{"formula": "TiSiO4", "sg": "P2", "xc": "revPBE", "remark": "doubtful", "effective mass of electrons [m_0]": 5.46}
{"formula": "MgSSnTe", "sg": "P4/mmm, no. 123", "case": "at 0.5 gigapascals", "xc": "PBE", "unit-cell edge length a [Å]": 4.122, "unit-cell edge length c [Å]": 6.077, "mass density [g/cm³]": 4.867, "nearest-neighbor distance averaged over all atoms [Å]": 2.915, "minimum first-shell distance around Mg [Å]": 2.915, "maximum first-shell Mg–neighbour separation r_max [Å]": 3.039}
{"formula": "HfO8Zr3", "sg": "C2/c, no. 15", "xc": "MACE-MPA-0 (machine-learned potential)", "frequency of the highest optical mode at Γ in the computed cell [cm^-1]": 682.6, "ΔE relative to the P-4m2 configuration [meV/atom]": -0.694}
{"formula": "FeSi-type cobalt monosilicide", "case": "-1.5% strain applied along the [110] axis", "xc": "PET-MAD-S 1.6 (machine-learned potential)", "strain energy E_s [meV/atom]": 2.350, "longitudinal stress in uniaxial tension (+) or compression (−) [GPa]": -4.806}
{"formula": "Al5CuMoTa", "sg": "P4/mmm, no. 123", "case": "-2% biaxial strain parallel to (001)", "xc": "EAM (force field)", "atomic volume [A^3/atom]": 16.0}
{"formula": "Na2LuAgI6", "sg": "Fm-3m", "xc": "PBE", "remark": "doubtful: it includes the strain energy of another functional's geometry", "E_form [eV per atom]": -1.03}
{"formula": "orthorhombic BaCl2", "sg": "Pnma", "case": "+0.75% biaxial strain in the (100) plane", "xc": "PBEsol", "static dielectric constant": 10.4, "experimental value": "unstrained BaCl2 (Pnma): static permittivity = 9.81 (298 K)"}
{"formula": "La3Ni4Si4", "sg": "Immm, no. 71", "case": "-1% biaxial strain parallel to (001)", "xc": "PBE", "theoretical E_g [eV]": 0.00, "experimental value": "unstrained La3Ni4Si4 (Immm): band gap = 0 eV (a metal, no gap)"}
{"formula": "BiSc5Se2Te7", "case": "two-dimensional structure", "xc": "PBEsol", "effective mass of electrons [m_0]": 0.47}
{"formula": "WMo3S6Se2", "sg": "P-6m2", "xc": "HSE06@PBE", "remark": "doubtful: the k-points may have missed a band edge, or a crossing of bands", "theoretical E_g [eV]": 1.24}
{"formula": "zinc", "sg": "Fm-3m, no. 225", "xc": "LDA", "density of states within about 0.2 eV of the Fermi energy [states/eV per atom]": 0.320}
{"formula": "GeO8Si2Ti", "sg": "P3m1, no. 156", "case": "with the lattice vectors of ZrGeSi2O8", "xc": "r2SCAN", "nearest-neighbor distance averaged over all atoms [Å]": 1.694, "⟨d_NN⟩ (Ti site, 4-fold coordination) [Å]": 1.817}
{"formula": "SnSSe", "case": "sheet, on the lattice of WSSe", "xc": "PBE", "remark": "doubtful", "vacuum work function [eV]": 5.41}
{"formula": "InLaN3Sc", "sg": "Imm2, no. 44", "case": "with the lattice vectors of YScInN3", "xc": "PBEsol", "remark": "doubtful", "static dielectric constant": 89.1}
{"formula": "Mo3S8W", "sg": "Cm, no. 8", "case": "+0.5% strain applied along the [001] axis", "xc": "PBE+D3(BJ)", "static dielectric constant": 12.9}
{"formula": "Sr2TiN2I2", "sg": "I4/mmm", "case": "at 10 GPa", "xc": "r2SCAN", "remark": "doubtful", "harmonic mean of the directional hole effective masses [m_0]": 1.158}
{"formula": "Cs2Zn2Cl3Br3", "sg": "P-6m2", "case": "-1.2% biaxial strain in the (10-10) plane", "xc": "PBE", "remark": "doubtful", "harmonic mean of the directional hole effective masses [m_0]": 1.028}
{"formula": "CN5Zr6", "sg": "P2/m, no. 10", "case": "+1.2% strain applied along the [100] axis", "xc": "r2SCAN", "unit-cell edge length a [Å]": 5.721, "b [Å]": 3.252, "unit-cell edge length c [Å]": 7.945, "mass density [g/cm³]": 7.071, "nearest-neighbor distance averaged over all atoms [Å]": 2.294, "minimum first-shell distance around N [Å]": 2.284}
{"formula": "InN2Sc", "sg": "P4/mmm, no. 123", "xc": "r2SCAN", "E_form [eV per atom]": -1.03}
{"formula": "LuNaSSe", "sg": "I41md, no. 109", "case": "+1.5% strain applied along the [110] axis", "xc": "PBEsol", "harmonic mean of the directional hole effective masses [m_0]": 0.415}
{"formula": "O6Se2Sn", "sg": "Pa-3, no. 205", "case": "-0.75% strain applied along the [001] axis", "xc": "r2SCAN", "atomic volume [A^3/atom]": 15.5}
{"formula": "Ag4Cd2MgSn", "sg": "R-3m, no. 166", "xc": "PBE+D3", "density of states within about 0.2 eV of the Fermi energy [states/eV per atom]": 0.271}
{"formula": "CPbSnTa", "sg": "Pmm2, no. 25", "xc": "PBE", "density of states within about 0.2 eV of the Fermi energy [states/eV per atom]": 0.343, "mean Fermi speed [10⁵ m/s]": 4.868}
{"formula": "Pt2Mo-type VNi2", "sg": "Immm", "case": "+0.75% biaxial strain in the (010) plane", "xc": "MEAM (force field)", "remark": "doubtful: it relaxed to a cell whose proportions differ from the given one's by over 8%", "strain energy E_s [meV/atom]": 2.125, "average in-plane stress (tensile positive) [GPa]": 3.659}
{"formula": "cubic CaTiO3", "sg": "Pm-3m", "xc": "PBEsol", "atomic volume [A^3/atom]": 11.3, "experimental value": "CaTiO3 (Pnma): volume = 11.18 Å³/atom (diffraction)"}
{"formula": "ZrGeO4", "sg": "Pmmm", "xc": "PBE", "remark": "without LO-TO splitting", "ω_max(Γ) [cm^-1]": 833, "experimental value": "ZrGeO4 (I41/a): highest zone-centre phonon = 802 cm⁻¹ (powder, Raman spectroscopy)"}
{"formula": "Ba2TiRuO6", "sg": "Fm-3m", "xc": "r2SCAN", "E_form [eV per atom]": -2.73}
{"formula": "AuAl", "sg": "Pm-3m", "xc": "PBE", "density of states within about 0.2 eV of the Fermi energy [states/eV per atom]": 0.382, "mean Fermi speed [10⁵ m/s]": 10.53, "energy per atom referenced to the P21/m structure [meV/atom]": 146.6}
{"formula": "Cd4SeTe6Zn3", "sg": "Cm, no. 8", "xc": "PET-MAD-S 1.6 (machine-learned potential)", "softest optical mode frequency at q = 0 (negative if unstable) [cm^-1]": 29.73}
{"formula": "CrCuHfSe4", "sg": "P2/m, no. 10", "case": "+1% strain applied along the [001] axis", "xc": "HSE06", "theoretical E_g [eV]": 0.63}
{"formula": "Mo5Nb2", "sg": "Fmmm, no. 69", "case": "-2% strain applied along the [100] axis", "xc": "PBE", "density of states within about 0.2 eV of the Fermi energy [states/eV per atom]": 0.527}
{"formula": "W2Mo2S3Se5", "sg": "P3m1", "case": "-3% biaxial strain in the (0001) plane", "xc": "GLLB-SC", "harmonic mean of the directional hole effective masses [m_0]": 1.468}